## Sc3Ag2Cu (P-3m1)
HSE06 results
volume: 19 Å³/atom

## Mn2P2O7 (P21/c)
PET-OMat-S (machine-learned potential) results
volume: 12 Å³/atom
experiment: Mn2P2O7 (C2/m): volume 11.45 Å³/atom (diffraction)

## Pd6SbTe2 (I4mm)
HISS results
volume: 19 Å³/atom

## Sr3TiAl2O9 (P-3m1), +2% uniaxial strain along [0001]
CHGNet 0.3.0 (machine-learned potential) results
volume: 12 Å³/atom